hybrid DFT (HSE06) run on Cs3LaLu2S6 (Cm) finished: calculated band gap = 3.31 eV
MGGAC run on Sn2PbSi (C2/m) finished: calculated band gap = 0.00 eV
DFT (PBEsol) run on Mg2AlGa3O8 (Cm) finished: shear modulus (Hill average) = 95.32 GPa, Young's modulus (Hill average) = 245.7 GPa, highest zone-centre vibration of the computed cell = 726.8 cm⁻¹, energy of mixing from MgAl2O4 and MgGa2O4 in the Cmcm structure = 5.082 meV/atom, Poisson's ratio (Hill average) = 0.289, longitudinal speed of sound in a polycrystal = 7.774 km/s
vdW-DF-cx run on Ba2Mg2As2O (I4/mmm) finished: calculated smallest direct gap = 0.473 eV
DFT (PBEsol) run on BaSrSi (Pnma) finished: bulk modulus = 30 GPa
DFT (r2SCAN) run on Ba3Mg2CdO6 (C2) finished: volume = 17.7 Å³/atom
hybrid DFT (HSE06) run on Mg2Pb3 (R-3m), +3.6% shear strain between [0001] and [11-20] (remark: doubtful) finished: density of states within about 0.2 eV of the Fermi level = 0.405 states/eV per atom
DFT (r2SCAN) run on Li3WO3F3 (R3) finished: elastic Debye temperature = 420.8 K
AM05 run on Fe2RuAl3 (P4/mmm) finished: density of states within about 0.2 eV of the Fermi level = 0.946 states/eV per atom, spin polarisation near the Fermi level = -49.63 %, largest spin moment on one atom = 0.775 μB
G0W0+BSE run on Na2SiSeO6 (R3), +2.25% biaxial strain in the (11-20) plane finished: binding energy of the lowest direct exciton = 1.511 eV, energy of the lowest bright exciton = 5.051 eV, refractive index at 589 nm with excitons = 1.807
DFT (r2SCAN) run on InSnSb (F-43m) finished: density = 6.374 g/cm³, mean distance to the nearest neighbour = 3.109 Å, lattice constant a = 7.181 Å, mean distance from the In site to its 8 nearest neighbours = 3.109 Å
DFT (r2SCAN) run on In2Ga3P3As2 (R3m), +1.5% biaxial strain in the (11-20) plane finished: lattice constant a = 4.076 Å, lattice constant c = 50.50 Å, density = 4.728 g/cm³, mean distance to the nearest neighbour = 2.448 Å, shortest distance from As to its first shell of neighbours = 2.463 Å, longest distance from As to its first shell of neighbours = 2.669 Å
rVV10 run on Ga4Te5Se (Cm) (remark: doubtful: the cell and its end members may not have kept one structure) finished: energy of mixing from Ga2Se3 and Ga2Te3 in the C2/m structure = 15.10 meV/atom
HSEsol run on CoNi5 (Cmmm) finished: volume = 10.6 Å³/atom
HSE06+D3(BJ) run on Nb3Sn2S5Se5 (P3m1) finished: calculated band gap = 0.00 eV
DFT (PBEsol) run on In4P3As (P3m1), +1.6% uniaxial strain along [0001] finished: volume = 26.3 Å³/atom
PET-OMat-S (machine-learned potential) run on Sc2Ni2Te (P-6m2) finished: formation energy = -0.69 eV/atom
hybrid DFT (HSE06) run on InAl3Sb4 (P-43m) finished: calculated band gap = 1.54 eV
hybrid DFT (HSE06) run on Co2HfSi2 (I4/mmm), +2% biaxial strain in the (110) plane finished: lowest optical phonon at the zone centre (negative if imaginary) = 123.4 cm⁻¹
SCAN run on Fe3Al (Fm-3m), +2% biaxial strain in the (001) plane finished: magnetic moment = 1.82 μB/atom [experiment: unstrained Fe3Al (Fm-3m): saturation moment per atom 1.3 μB]
DFT (r2SCAN) run on K5AuCl4 (C2/m) (remark: without LO-TO splitting) finished: highest zone-center phonon = 162 cm-1
DFT (r2SCAN) run on SrZrGe2O7 (C2) finished: formation energy = -2.66 eV/atom
DFT (r2SCAN) run on BeLiVO4 (I-4) finished: calculated band gap = 4.02 eV
M06-HF run on lonsdaleite (C) (P63/mmc), started as lonsdaleite finished: calculated band gap = 9.06 eV [experiment: C (diamond, Fd-3m): band gap 5.5 eV]
DFT-LDA run on ε-HfH2 (I4/mmm) finished: density of states within about 0.4 eV of the Fermi level = 0.181 states/eV per atom
DFT (r2SCAN) run on CaMgAu2 (P4/mmm), +2.4% shear strain between [100] and [001] finished: mean distance to the nearest neighbour = 2.906 Å, shortest distance from Au to its first shell of neighbours = 2.840 Å, longest distance from Au to its first shell of neighbours = 3.470 Å
MACE-MPA-0+D3(BJ) (machine-learned potential) run on Zn5SSe4 (R3m), +1.2% biaxial strain in the (11-20) plane finished: volume = 22.5 Å³/atom
DFT (PBEsol) run on Sc2Au2C (R-3m) finished: lowest optical phonon at the zone centre (negative if imaginary) = 58.94 cm⁻¹
DFT-LDA run on NbTe (P63/mmc) finished: volume = 20.5 Å³/atom
DFT (r2SCAN) run on BaY2O3 (C2/m) finished: volume = 15.9 Å³/atom
Stillinger-Weber (force field) run on Hg6S5Se (P3m1) finished: volume = 25.6 Å³/atom
DFT (PBEsol) run on MgHgS2 (P3m1) (remark: doubtful) finished: mean electronic relative permittivity = 6.794, mean lattice thermal conductivity at 300 K = 3.820 W/(m K), lattice thermal conductivity across the c axis at 300 K = 4.606 W/(m K), lattice thermal conductivity along the c axis at 300 K = 2.248 W/(m K), mean lattice thermal conductivity at 300 K with a single isotope of each element = 3.872 W/(m K), long-wavelength refractive index (mean over directions) = 2.607